DFT results

formula & symmetry & case & method & remark & volume per atom [Å³/atom] & experiment \\
\hline
Ca3NbAu4 & P4/mmm & - & PET-MAD-S 1.6 (machine-learned potential) & - & 21.8 & - \\
CaCo3CuB & P6/mmm, #191 & -1.5% isotropic strain within the (0001) plane & DFT (PBEsol) & - & 12.0 & - \\
C5H8N4O4 & Cc, #9 & at 6 GPa & rVV10 & - & 7.7 & C5H8N4O4 (Cc) at ambient pressure: volume 9.56 Å³/atom (293 K, diffraction) \\
NaNCO & R3m, #160 & - & DFT (LDA) & - & 12.9 & volume 13.93 Å³/atom (diffraction) \\
AuSnSb & P-43m & - & optPBE-vdW & - & 27.1 & - \\
TaMoNiAl & F-43m, #216 & ε_[001] = +0.75%, uniaxial & DFT (r2SCAN) & - & 14.7 & - \\
C10Br8N2 & P21/c & at 1 GPa & r2SCAN+D3(BJ)-ATM & - & 19.3 & - \\
TiMnCoGa & F-43m, #216 & -1.6% isotropic strain within the (001) plane & DFT (r2SCAN) & doubtful & 13.5 & - \\